First-principles data

Cu2V2O7 (P-1); r2SCAN+U+rVV10; bulk modulus: 36 GPa; vs lab value: bulk modulus 67 GPa (give or take 8, at room temperature, by x-ray diffraction under pressure, on a single crystal)
Bi2WO6 (P212121); r²SCAN; bulk modulus: 56 GPa